DFT (PBEsol) predicts that Mg2Cu in P6_222, #180 has a volume per atom of 17.6 Å³/atom. Experiment gives Mg2Cu (Fddd) a volume of 18.22 Å³/atom (diffraction).